Simulation summary

At the r²SCAN-L level, LaPdSn (Pnma, #62) shows a DOS near EF (about ±0.4 eV) of 0.697 states/eV per atom. At the r²SCAN+SOC level, a neutral Y antisite on the Zn site in YScZnIn (F-43m, #216) (32-site supercell) shows a DOS near EF (about ±0.4 eV) of 0.820 states/eV per atom. At the HSE12s level, Mn3Si (Fm-3m) shows a DOS near EF (about ±0.4 eV) of 0.471 states/eV per atom, a spin polarization near the Fermi level of -60.31 % and a maximum spin magnetic moment on a single atom of 4.371 μB. Measurements on Mn3Si (Fm-3m) find an ordered moment of 0.19 μB (single crystal, for Mn, single-crystal neutron diffraction). At the DFT-PBEsol level, C substituting for B in CaPdNi3B (P6/mmm) (1 in 6) shows a DOS near EF (about ±0.4 eV) of 0.529 states/eV per atom. According to DFT (r2SCAN), a Zn-on-Co substitution in FeCoNi2B2 (Cm, #8) (substituted fraction x = 1/6) has a DOS near EF (about ±0.4 eV) of 0.613 states/eV per atom, a spin polarization near the Fermi level of -55.80 %, a total spin moment ms of the cell of 23.69 μB and a maximum spin magnetic moment on a single atom of 2.537 μB. At the DFT-PBEsol level, TaNbSn (I4mm, #107) shows a DOS near EF (about ±0.4 eV) of 0.527 states/eV per atom. According to DFT-PBEsol, TaNb2Al9 (C2/m, #12) has a DOS near EF (about ±0.4 eV) of 0.175 states/eV per atom. At the r²SCAN+rVV10 level, Zr substituting for Hf in Hf2WCr3 (R-3m) (6.25% Zr) shows a DOS near EF (about ±0.4 eV) of 0.605 states/eV per atom.